Computed values

germanium
functional: SevenNet-0 (machine-learned potential)
atomic volume: 24 Å³ per atom
expt.: volume 22.64 Å³/atom (298 K, diffraction)

CdPbSe₂ (R3̄m, No. 166)
functional: PET-OMAD-S (machine-learned potential)
shear modulus (VRH average): 23.77 GPa
modulus of elasticity (Hill average): 62.61 GPa
C11: 84.78 GPa
C12: 40.99 GPa
C13: 43.39 GPa
C33: 88.37 GPa

BC8 carbon, (110)-plane biaxial strain: +1.2%
functional: PBEsol
theoretical VBM–CBM gap: 2.3 eV
expt.: unstrained C (diamond, Fd-3m): band gap 5.33 eV (indirect)

ordered In₀.₇₅Ga₀.₂₅Se₀.₅S₀.₅ (R3m, No. 160), (0001) biaxial strain, ε∥ = +3%, ε⊥ = 0
functional: PBE+D3(BJ)
⟨dNN⟩: 2.587 Å
shortest Ga nearest-neighbour distance: 2.480 Å
distance from Ga to its farthest first-shell neighbor: 2.643 Å

ordered In₀.₅GaAl₀.₅O₃ (R3, No. 146), -1.5% axial strain in the [11̄00] direction
functional: HSE06@PBE
theoretical VBM–CBM gap: 4.6 eV

Ba₂GeHgO₅ (Pmm2, No. 25)
functional: PBE
average DOS within approximately ±0.2 eV of the Fermi level: 0.144 states/eV per atom

ordered Na₀.₅Li₀.₅VO₃ (C2/c, No. 15), (001) biaxial strain, ε∥ = +2%, ε⊥ = 0
functional: PET-OMat-S (machine-learned potential)
elastic strain energy: 1.729 meV/atom
half-trace of the in-plane stress tensor (compression negative): 0.888 GPa

Ag₂Cu₂FP (P4mm, No. 99), pressurized to 10 GPa
functional: r2SCAN
average DOS within approximately ±0.2 eV of the Fermi level: 0.189 states/eV per atom

1T-stannic selenide (P3̄m1, No. 164), +2.25% axial strain in the [112̄0] direction
functional: revPBE+D3(BJ)
remark: without LO-TO splitting
highest phonon wavenumber at q = 0 (without LO–TO splitting): 236 1/cm

Pt₂Si₂Th (P4/nmm, No. 129), (001)-plane biaxial strain: -3%
functional: SCAN
average DOS within approximately ±0.2 eV of the Fermi level: 0.341 states/eV per atom

YSc2InN4 (I-4m2), -2% biaxial strain in the (001) plane
functional: MACE-MPA-0+D3(BJ) (machine-learned potential)
atomic volume: 12 Å³ per atom

BaCo₂Lu₂O₇ (C2/m, No. 12)
functional: PBE+U
unit-cell parameter a: 5.520 Å
lattice constant b: 19.35 Å
c lattice constant: 5.431 Å
lattice angle β of the conventional cell: 90.10 deg

tungsten(VI) sulfide (P6/mmm, No. 191)
functional: MACE-MPA-0 (machine-learned potential)
remark: doubtful: it includes the strain energy of another functional's geometry
ΔEf: 0.0 eV atom⁻¹

Al₄Cu₁₅ (P4/mmm, No. 123), (001)-plane biaxial strain: -3%
functional: PBE
atomic volume: 13 Å³ per atom

anti-Ruddlesden–Popper As₂Ca₄O, +2% axial strain in the [001] direction
functional: PBE
theoretical VBM–CBM gap: 1.2 eV

AuH₄Sb (Cmmm, No. 65), pressurized to 4.5 GPa
functional: PBE+D3(BJ)
remark: doubtful: the k-mesh, or the interpolation on it, may be too coarse
average DOS within approximately ±0.2 eV of the Fermi level: 0.187 states/eV per atom

Cd₆S₃Se₂Te (Cm, No. 8)
functional: Stillinger-Weber (force field)
bulk elastic modulus: 55 GPa

zinc-blende ZnSe (F-43m)
functional: PBE+D3(BJ)
shear modulus (VRH average): 27.59 GPa
modulus of elasticity (Hill average): 72.42 GPa
C11: 86.66 GPa
C12: 53.27 GPa
C44: 38.63 GPa
expt.: shear modulus 29.1 GPa, Young's modulus 70.3 GPa (polycrystal, CVD), C11 82.8 GPa, C12 48.8 GPa (cubic, 293 K), C44 40.6 GPa (295 K, ultrasonic pulse echo)

ordered W₀.₅Mo₀.₅S₁.₇₅Se₀.₂₅ (Pm, No. 6)
functional: PBE+D3(BJ)
conduction-band effective mass: 0.63 m₀

ordered Ge₀.₂₅Si₀.₇₅O₂ (Immm, No. 71)
functional: PBE
unit-cell parameter a: 5.491 Å
lattice constant b: 6.054 Å
c lattice constant: 6.108 Å
calculated density: 4.660 g/cm^3
⟨dNN⟩: 1.788 Å

ordered Zr₀.₅Ti₀.₅Se₂ (P3̄m1, No. 164)
functional: PBE+D3(BJ)
bulk elastic modulus: 39 GPa

metallic silver (Im3̄m, No. 229)
functional: PBE+rVV10L
remark: doubtful
average DOS within approximately ±0.2 eV of the Fermi level: 0.287 states/eV per atom

CuGaNiPd (F4̄3m, No. 216)
functional: LDA
average DOS within approximately ±0.2 eV of the Fermi level: 0.505 states/eV per atom
mean carrier speed at the Fermi energy: 5.799 10⁵ m/s

O₁₀Ta₃V (Pm, No. 6), +2% axial strain in the [100] direction
functional: r2SCAN
theoretical VBM–CBM gap: 1.8 eV